rhombohedral CoPdO<sub>3</sub> (space group R-3, No. 148), neutral Co-on-Pd antisite (Co<sub>Pd</sub>), cell size N<sub>atoms</sub> = 40; DFT (r2SCAN) (remark: doubtful: the cells may be in different spin or electronic states, so their differences needn't come from the stated change); density of states within about 0.4 eV of the Fermi level 0.422 states/eV per atom; net spin moment of the cell 9 μB
YMnC2 (space group P63/mmc), P substituting for C, 1 in 16; DFT (r2SCAN); density of states within about 0.4 eV of the Fermi level 0.356 states/eV per atom; spin polarisation near the Fermi level 17.63 %; largest spin moment on one atom 2.937 μB
Co2AgAl3 (space group P4/mmm); DFT (r2SCAN); lattice constant a 2.806 Å; lattice constant c 9.848 Å; density 6.566 g/cm³; mean distance to the nearest neighbour 2.498 Å; mean distance from Co to its 8 nearest neighbours 2.447 Å
tetragonal CoCu<sub>3</sub>Al<sub>4</sub> (space group P4/mmm, No. 123), (110) surface plane, 4.1-Å-thick slab; WC (remark: doubtful: it includes the strain energy of another functional's geometry); surface energy 1.61 J/m2
orthorhombic BaZnInGa<sub>2</sub> (space group Imm2, No. 44); PET-OMAD-S (machine-learned potential); volume 23.0 Å³/atom
monoclinic Tl<sub>2</sub>HfCl<sub>4</sub>IBr (space group Cm, No. 8); DFT (PBEsol) (remark: doubtful); hole mass (harmonic mean over directions) 1.072 m_e
trigonal Y<sub>3</sub>Bi<sub>2</sub>S (space group P-3m1, No. 164); hybrid DFT (HSE06); computed band gap 0.00 eV
orthorhombic HfV<sub>2</sub>P (space group Cmcm, No. 63), (100) surface plane, 8.3-Å-thick slab; vdW-DF3-opt2 (remark: doubtful: it includes the strain energy of another functional's geometry); surface energy 2.87 J/m2
monoclinic Cu<sub>2</sub>B<sub>2</sub>SSe<sub>3</sub> (space group C2, No. 5), P substituting for S (P<sub>S</sub>), 1-in-4 replacement; DFT (LDA) (remark: doubtful: it includes the strain energy of another functional's geometry); substitution energy 1.12 eV
tetragonal WPd<sub>5</sub>Cu<sub>4</sub> (space group P4/mmm, No. 123), (110) surface plane, 7.9-Å-thick slab; HISS; density of states within about 0.2 eV of the Fermi level 0.345 states/eV per atom
monoclinic K<sub>2</sub>BF<sub>6</sub> (space group Cm, No. 8); DFT (r2SCAN); density of states within about 0.4 eV of the Fermi level 0.291 states/eV per atom
BaCrO4 (space group I41/amd), (110) surface, 11.1 Å film; hybrid DFT (HSE06); electron affinity 3.90 eV
monoclinic Fe<sub>2</sub>Pt<sub>2</sub>Ni<sub>3</sub> (space group C2/m, No. 12), (100) surface plane, 4.1-Å-thick slab; DFT (PBEsol); density of states within about 0.2 eV of the Fermi level 1.276 states/eV per atom; spin polarisation near the Fermi level -66.99 %; largest spin moment on one atom 2.991 μB
monoclinic TaNbP<sub>2</sub> (space group Pm, No. 6); RPA@r²SCAN; energy of mixing from TaP and NbP in the Cmcm structure -0.690 meV/atom
monoclinic Sr<sub>2</sub>Co<sub>2</sub>O<sub>5</sub> (space group Cm, No. 8); DFT (PBEsol); density of states within about 0.4 eV of the Fermi level 0.606 states/eV per atom; spin polarisation near the Fermi level -50.62 %; largest spin moment on one atom 1.946 μB; vs experimental value: SrCoO2.5 (Ima2): ordered moment 3.12 μB (for Co, give or take 0.13, the larger of two, on the octahedral site, at 10 K, by neutron diffraction, on a powder)
rhombohedral GeSi<sub>6</sub>C (space group R3m, No. 160), (11-20) surface plane, 9.2-Å-thick slab; PET-OMat-S (machine-learned potential); surface energy 1.17 J/m2